First-principles data

LaScGa2O6 [I-42m] by DFT-PBEsol => electron effective mass 1.62 m_0
ordered HgSe0.5Te0.5 [P4/mmm] by DFT-PBEsol => computed bandgap energy 0.0 eV
ordered WS1.5Se0.5, 2D form, cell parameters taken from Ti2S3Se by DFT-PBEsol (remark: doubtful) => EA 4.3 eV
zirconium orthogermanate (ZrGeO4) [I-4m2] by MACE-MPA-0 (machine-learned potential) (remark: without LO-TO splitting) => maximum zone-center phonon frequency (no LO-TO splitting) 678 cm-1; vs measured: ZrGeO4 (I41/a): highest zone-centre phonon = 802 cm⁻¹ (powder, Raman spectroscopy)
cubic perovskite cesium calcium tribromide [Pm-3m] by DFT (r2SCAN) => lattice constant a 5.714 angstrom, crystal density 3.672 g/cc, mean nearest-neighbour distance 3.094 angstrom; vs measured: a = 5.69 Å; CsCaBr3 (Pm-3m): density = 3.72 g/cm³ (Eu2+-doped)
ordered Ba0.5Sr0.5ZrO3 [Amm2], [001] axis strained uniaxially by -2.4% by DFT (r2SCAN) => computed minimum direct energy gap 3.906 eV
AlInN2 [C2/m] by DFT-PBEsol => ⟨dNN⟩ (Al site, 6-fold coordination) 2.159 angstrom
RhNi4 [R-3m] by DFT-PBEsol => magnetization M 0.7 Bohr magnetons per atom
cubic barium metatitanate, (001) biaxial strain, ε∥ = -4.5%, ε⊥ = 0 by DFT (r2SCAN) => electron effective mass 0.56 m_0; vs measured: unstrained BaTiO3 (P4mm): electron mass = 6.5 m_e
WNb [Pm-3m], at 16 GPa by DFT-PBEsol (remark: without LO-TO splitting) => maximum zone-center phonon frequency (no LO-TO splitting) 261 cm-1
BeZn3S4 [P3m1], -1% equibiaxial strain in (11-20) by DFT-PBEsol => volume 18 A^3/atom
ordered Sn2.25Si0.75O4 [C222], -1.5% equibiaxial strain in (001) by DFT (r2SCAN) => lattice constant a 11.58 angstrom, unit-cell parameter b 11.80 angstrom, unit-cell edge length c 5.760 angstrom, crystal density 5.947 g/cc, mean nearest-neighbour distance 1.908 angstrom, minimum first-shell coordination distance d_min of Si 1.747 angstrom
Cs2Sn2Cl3Br3 [P4mm] by DFT-PBEsol => E_form -1.4 eV atom⁻¹
InB2AsBi2 [Cm] by DFT (r2SCAN) => crystal density 7.763 g/cc, mean nearest-neighbour distance 2.290 angstrom, lattice constant a 13.79 angstrom, unit-cell parameter b 3.600 angstrom, unit-cell edge length c 5.904 angstrom, β angle of the conventional unit cell 113.3 deg
Li8HfO6 [R-3], +2.4% equibiaxial strain in (0001) by HSE06@PBE => computed bandgap energy 7.1 eV
BiMn2SbO6 [R3] by DFT-PBEsol => E_form -1.5 eV atom⁻¹
Ta3VO10 [Pm], -1.5% equibiaxial strain in (100) by PET-MAD-S 1.6 (machine-learned potential) => total energy per atom referenced to zero strain 7.756 meV per atom, mean in-plane stress (negative in compression) -6.157 GPa
CsRbHfI6 [F-43m] by DFT-PBE => B0 8 GPa
Li3Ge [Fm-3m] by DFT-PBEsol (remark: doubtful) => mean nearest-neighbour distance 2.686 angstrom, lattice constant a 6.203 angstrom, ⟨dNN⟩ (Ge site, 8-fold coordination) 2.686 angstrom
β-trigermanium tetranitride, [0001] axis strained uniaxially by +0.8% by PET-OMat-S+D3(BJ) (machine-learned potential) => total energy per atom referenced to zero strain 0.917 meV per atom, uniaxial stress (+ tensile, − compressive) 2.906 GPa
Li2BiSbS4 [Pmma], external pressure of 0.5 GPa by PET-OMat-S (machine-learned potential) => volume 21 A^3/atom
InGaSe2, sheet, +1.5% biaxial strain in its plane by DFT-PBEsol => total energy per atom referenced to zero strain 3.117 meV per atom, average in-plane stress (tensile positive) 1.132 N/m
MgCuO2 [Amm2] by MACE-MPA-0 (machine-learned potential) => B0 106 GPa
C7Si [P3m1] by MACE-MPA-0+D3(BJ) (machine-learned potential) => volume 7 A^3/atom